Compound, Space group, measured, Theory, Remark, Formation energy [eV atom⁻¹]
Ba2InReO6, Fm-3m, -, SevenNet-0 (machine-learned potential), -, -2.14
TiMo, "R3̄m, no. 166", -, LAK, doubtful: it includes the strain energy of another functional's geometry, 0.25
paraelectric LiNbO₃, -, "LiNbO3 (rhombohedral, R3c): formation enthalpy = -1342 kJ/mol (powder, 298 K, oxide melt solution calorimetry with thermochemical cycle)", r2SCAN+D3(BJ), -, -2.79
ThHg₂, "P6₃/mmc, no. 194", -, PBEsol, -, -0.39